Calculated properties

With PET-MAD-S 1.6 (machine-learned potential), we obtain for rhombohedral Ta2W5 [R-3m] a minimum optical phonon frequency ω_min at the Γ point (imaginary modes negative) of 116.3 1/cm.
Calculations on Tl2Te [C2/m] (on the lattice of In2Te) with r²SCAN (remark: without LO-TO splitting) yield a highest optical phonon frequency at Γ of 113 1/cm.
Calculations on tetragonal TaW3 [P4/mmm] with r²SCAN+rVV10 yield a heat of formation of -0.09 eV per atom.
With HSE06, we obtain for monoclinic Ba2SrIn2As3P [Cm] a heat of formation of -0.96 eV per atom.
Calculations on monoclinic Mg2Si2P3Bi [C2] with PBEsol yield a polycrystalline transverse sound velocity of 2.598 km s⁻¹ and an elastic Debye temperature θD of 304.5 K.
Calculations on tetragonal FrRbK2OCl2 [I4mm] with r²SCAN yield a low-frequency dielectric constant of 9.4.
With optB88-vdW, we obtain for Ba2Ag2SeTeF2 [P4mm] a mean atomic volume of 24.4 Å³/atom.
Calculations on hexagonal TiSiO4 [P6_3mc] with PBEsol+U (remark: doubtful) yield a harmonic average of the effective mass of holes over crystal directions of 1.780 m_e.
Calculations on tetragonal K2TlVSe4 [I-42m] (ε_[001] = -2%, uniaxial) with HSE06 yield a mean atomic volume of 30.9 Å³/atom.
With AM05, we obtain for rhombohedral ordered Mg0.8Zn0.2S [R-3m] a calculated E_gap of 1.81 eV.
Calculations on tetragonal ZrZn2Si [P4/mmm] with r²SCAN+D3(BJ)-ATM yield a heat of formation of -0.43 eV per atom.
Calculations on rhombohedral TiNBr [R-3m] (ε_[11-20] = -2%, uniaxial) with HSE06+D3(BJ) yield a calculated lowest direct bandgap of 2.201 eV, a strain-induced change in total energy of 3.113 meV/atom and a uniaxial tensile stress (negative in compression) of -3.293 GPa.
Calculations on monoclinic SrNi3ZnAl [P2/m] with MACE-MPA-0 (machine-learned potential) yield a mean atomic volume of 16.1 Å³/atom.
Calculations on orthorhombic TiS3 [Cmcm] (-1.5% (010) biaxial strain) with LDA yield a mean atomic volume of 17.1 Å³/atom. As measured, unstrained TiS3 (P21/m) has a volume of 18.12 Å³/atom (293 K, diffraction).
Calculations on tetragonal BaZrN2 [P4/nmm] with PBEsol (remark: without LO-TO splitting) yield a highest optical phonon frequency at Γ of 703 1/cm.
Calculations on tetragonal MnCo2AgN [P4/mmm] with HSE06 yield a mean density of states in a window of roughly ±0.2 eV centred on EF of 0.167 states/eV per atom, a spin polarisation of the electronic states near the Fermi level of -48.40 % and a max. atomic spin moment ms of 3.690 μ_B.